With GGA-PBEsol, we obtain for NiPd4Al5 (space group P4/mmm) an atomic volume of 13.6 Å³ per atom.

Calculations on rhombohedral thallium arsenic selenide (Tl₃AsSe₃) (space group R3m, No. 160) (at 0.5 GPa) with HSE03 yield an atomic volume of 29.9 Å³ per atom. As measured, Tl3AsSe3 (R3m) at ambient pressure has a volume of 28.50 Å³/atom (diffraction).

Calculations on 3R-silver aluminum oxide with MACE-MPA-0 (machine-learned potential) yield an atomic volume of 11.5 Å³ per atom. As measured, AgAlO2 (P63/mmc) has a volume of 11.09 Å³/atom (diffraction).

Calculations on trigonal boron monoselenide (BSe) (space group P3̄m1, No. 164) with rev-vdW-DF2 yield an atomic volume of 16.5 Å³ per atom.

With PBE0-1/3, we obtain for rhombohedral PbSnSSe (space group R3m, No. 160) (+0.8% biaxial strain in the (0001) plane) an atomic volume of 27.0 Å³ per atom.

With r2SCAN+rVV10, we obtain for trigonal PtTa₂S₃Se₃ (space group P3m1, No. 156) an atomic volume of 20.9 Å³ per atom.

With GGA-PBEsol, we obtain for cubic Ba₂FeSbO₆ (space group Fm3̄m, No. 225) (remark: not the ground state) an atomic volume of 13.2 Å³ per atom.

Calculations on cubic LiCu₃TiTe₄ (space group P4̄3m, No. 215) with r²SCAN yield an atomic volume of 25.1 Å³ per atom.

With HSE, we obtain for orthorhombic Zr₃Ru₃Ir₃AlIn₂ (space group Imm2, No. 44) an atomic volume of 16.2 Å³ per atom.

With LDA, we obtain for cubic Cs₂KRhH₆ (space group Fm3̄m, No. 225) an atomic volume of 15.9 Å³ per atom.

With MACE-MPA-0+D3(BJ) (machine-learned potential), we obtain for trigonal ordered In₀.₂₅Ga₀.₇₅Te₀.₇₅S₀.₂₅ (space group P3m1, No. 156) (at 0.5 GPa) an atomic volume of 28.5 Å³ per atom.

Calculations on rhombohedral ordered Ga₀.₅Al₀.₅Sb (space group R3m, No. 160) (at 2 GPa) with r²SCAN yield an atomic volume of 28.2 Å³ per atom.

Calculations on SnGe3O8 (space group Immm) with r²SCAN yield an atomic volume of 10.0 Å³ per atom.

With PET-OMat-S (machine-learned potential), we obtain for L10 VRh an atomic volume of 13.7 Å³ per atom. Experiment gives it a volume of 13.58 Å³/atom (diffraction).

Calculations on CaZn3SeTe3 (space group R3m) (at 6 GPa) with LDA yield an atomic volume of 26.2 Å³ per atom.

With GGA-PBEsol, we obtain for tetragonal Au₄Al₂Sn₃BiSb₂ (space group I4̄2m, No. 121) an atomic volume of 24.0 Å³ per atom.